We ran DFT (LDA) on the copper indium bromide CuInBr<sub>4</sub> (space group P2/m) (remark: doubtful: the gap is so narrow that the bands may be inverted) and found that its directionally averaged hole effective mass (harmonic mean) is 2.105 m_0.
We ran SevenNet-0 (machine-learned potential) on rhombohedral bismuth aluminum oxide BiAl₃O₆ (space group R3) and found that its ΔH<sub>f</sub> is -2.47 eV per atom.
We ran DFT-PBEsol on the lithium vanadium oxide Li<sub>8</sub>VO<sub>6</sub> (space group R-3) ((0001) plane strained biaxially by +1.5%) and found that its largest local magnetic moment (spin contribution) is 0.806 Bohr magnetons, its energy relative to the unstrained structure is 2.516 meV/atom and its mean in-plane normal stress in the tension-positive convention is 3.268 GPa.
When the platinum cobalt boride PtCoB<sub>2</sub> (space group I-4m2) ((001) plane strained biaxially by +0.5%) is calculated with DFT-PBE, the strain along the (001) plane normal is -0.593 %.
When the vanadium cobalt silicide VCoSi (space group F-43m) is calculated with DFT-PBEsol, the ΔH<sub>f</sub> is -0.60 eV per atom.
We ran HSEsol on In4GaSc3N8 (space group P3m1) and found that its theoretical band-gap energy is 1.77 eV.
When TaW2Mo3N6 (space group P3m1) (+1.5% biaxial strain in the (11-20) plane) is calculated with DFT-PBEsol, the a-axis length is 2.972 Å, the unit-cell parameter c is 18.99 Å, the ρ is 10.71 g cm⁻³, the mean nearest-neighbour distance is 1.991 Å, the minimum distance from Mo to its nearest neighbors is 1.967 Å and the largest Mo–ligand distance in the first coordination shell is 2.066 Å.
We ran PET-OMAD-S (machine-learned potential) on As<sub>8</sub>Ge<sub>3</sub>HfSiSn (space group Pm) and found that its mean atomic volume is 25.4 A^3/atom.
We ran DFT (r2SCAN) on Co<sub>7</sub>Ge<sub>3</sub>Si<sub>3</sub>Ti<sub>4</sub> (space group R3m) and found that its mean atomic volume is 12.5 A^3/atom.
We ran MACE-MPA-0 (machine-learned potential) on O<sub>2</sub>Ti-II (space group Pbcn) (+1.6% axial strain along [001] at fixed cross-section) and found that its energy relative to the unstrained structure is 2.781 meV/atom and its stress along the uniaxial loading direction (positive for tension) is 5.235 GPa.
We ran MACE-MPA-0 (machine-learned potential) on the lanthanum titanium manganese oxide La<sub>2</sub>TiMnO<sub>6</sub> (space group Fm-3m) (remark: without LO-TO splitting) and found that its maximum zone-center phonon frequency (no LO-TO splitting) is 668 cm^-1.
When CdSeTeZn (space group P3m1) is calculated with hybrid DFT (HSE06), the theoretical band-gap energy is 0.72 eV.
When the yttrium lutetium vanadium oxide YLu<sub>3</sub>V<sub>4</sub>O<sub>16</sub> (space group C222) is calculated with DFT (r2SCAN), the magnetic moment per atom is 0.00 μB per atom.
We ran r2SCAN+rVV10 on the sodium manganese indium selenide NaMn<sub>2</sub>InSe<sub>4</sub> (space group I-42m) and found that its magnetic moment per atom is 0.00 μB per atom.
When CuAl2-type CrSb<sub>2</sub> (ferromagnetic) is calculated with AM05, the magnetic moment per atom is 0.63 μB per atom. When CrSb2 (I4/mcm) is measured, the saturation moment per atom is 0.4 μB (saturation moment).
We ran rev-vdW-DF2 on C<sub>5</sub>GeSn<sub>6</sub> (space group P3m1) (remark: doubtful) and found that its near-Fermi-level density of states (DOS, window half-width ≈ 0.4 eV) is 0.186 states/eV per atom.
We ran DFT-PBE on intermetallic WNi<sub>2</sub>Al (space group Fm-3m) and found that its ΔH<sub>f</sub> is -0.16 eV per atom.
We ran PET-OMat-S (machine-learned potential) on a sheet of S<sub>2</sub>Se<sub>2</sub>TiZr (uniaxial strain of +0.5% parallel to the shortest primitive vector) and found that its energy relative to the unstrained structure is 0.184 meV/atom and its 2D uniaxial stress σ (positive in tension) is 0.313 N/m.
When the aluminum nitride AlN ((0001) plane strained biaxially by +0.75%) is calculated with MEAM (force field), the energy relative to the unstrained structure is 1.283 meV/atom and the mean in-plane normal stress in the tension-positive convention is 2.577 GPa.
We ran SevenNet-l3i5 (machine-learned potential) on WPtSi (space group Amm2) (remark: doubtful: it relaxed to a cell whose proportions differ from the given one's by over 8%) and found that its lowest zone-center optical phonon frequency (negative if imaginary) is -76.15 cm^-1.
We ran HSE06@PBE on the tin magnesium oxide Sn<sub>5</sub>MgO<sub>6</sub> (space group P4mm) (at p = 4 GPa) and found that its theoretical band-gap energy is 0.36 eV.
We ran PBE+D3 on Ga5As4Sb (space group Cm) and found that its mean atomic volume is 24.9 A^3/atom.
When a sheet of ZrSSe (on the lattice of SnSSe) is calculated with hybrid DFT (HSE06), the ionization potential (IP) is 6.44 eV.
When the tantalum vanadium selenide TaVSe<sub>2</sub> (space group R-3m) is calculated with DFT-PBE (remark: doubtful), the near-Fermi-level density of states (DOS, window half-width ≈ 0.2 eV) is 1.120 states/eV per atom and the mean carrier speed at the Fermi energy is 3.297 10⁵ m/s.